Calculated properties

Compound & Space group & Method & Average volume per atom [Å³ per atom] & observed \\
\hline
Zr9Al4O3 & P63/mmc & r2SCAN & 16.9 & - \\
Ra2NiTe3O12 & R-3m & r2SCAN+U & 14.5 & - \\
Cu$_{4}$Zn intermetallic & I4/m & r2SCAN & 11.8 & - \\
VPd2Pt & P4/mmm & r2SCAN & 14.7 & - \\
As$_{2}$C$_{2}$Hf$_{3}$Ta & P3m1 & r2SCAN & 15.3 & - \\
niobium gallium germanide (NbGaGe) & Cmcm & r2SCAN & 16.3 & - \\
ScPdPtAu intermetallic & I$\bar{4}$m2 & r2SCAN & 16.5 & - \\
magnesium palladium antimonide (MgPd$_{6}$Sb$_{2}$) & P$\bar{6}$2m & r2SCAN & 16.6 & - \\
gold indium telluride (AuInTe$_{2}$) & Pbcn & r2SCAN+rVV10 & 31.8 & - \\
iridium silver boride (Ir$_{4}$AgB$_{3}$) & Pmmm & r2SCAN & 11.9 & - \\
SrHfPt$_{2}$ intermetallic & P4/mmm & r2SCAN & 21.4 & - \\
trigonal Li3LuAs2 & P-3m1 & r2SCAN & 16.8 & - \\
europium rhodium aluminum silicide (EuRhAl$_{4}$Si$_{2}$) & P4/mmm & r2SCAN & 17.9 & volume 18.07 Å³/atom (295 K, diffraction) \\
C$_{2}$H$_{2}$Cu$_{3}$I$_{2}$N$_{3}$ & P2/c & r2SCAN+rVV10 & 16.4 & volume 17.23 Å³/atom (90 K, diffraction) \\
thallium rhodium vanadium chloride (TlRhVCl$_{6}$) & P312 & r2SCAN+U+rVV10 & 26.4 & - \\
monoclinic Rb2Pb2USe6 & C2/m & r2SCAN+rVV10 & 34.1 & - \\
AlBr$_{2}$Cl & Amm2 & r2SCAN+rVV10 & 26.9 & - \\
radium lanthanum hydride (RaLa$_{2}$H$_{8}$) & Immm & r2SCAN & 13.5 & - \\
BiCrGeO$_{6}$ & P4$_{2}$nm & r2SCAN+U & 10.9 & - \\
calcium rhodium silicide (CaRh$_{4}$Si$_{2}$) & P4$_{2}$/mnm & r2SCAN & 15.4 & - \\
AsPS$_{3}$ & Ima2 & r2SCAN+rVV10 & 34.0 & - \\
barium nickel antimonide (Ba$_{2}$NiSb$_{2}$) & Ibam & r2SCAN+rVV10 & 33.5 & - \\
samarium scandium oxide (SmScO$_{3}$) & Pnma & r2SCAN & 12.7 & volume 12.70 Å³/atom (diffraction) \\
B$_{3}$Li$_{6}$NdO$_{9}$ & P2$_{1}$/c & r2SCAN & 10.3 & - \\